First-principles data

AlOCl (space group Pmmn) was studied in HSE06+D3, where its theoretical least direct gap equals 7.75 eV, its density equals 3.00 g/cm³ and its energy above competing phases equals 14 meV/atom. In experiments on it, the density is 2.6 g/cm³ (powder, X-ray density, X-ray diffraction).
xenotime-type LuPO4 was studied in hybrid DFT (HSE06), where its theoretical least direct gap equals 8.03 eV. Measurements on LuPO4 (I41/amd) find an optical gap of 8.6 eV (host exciton creation energy).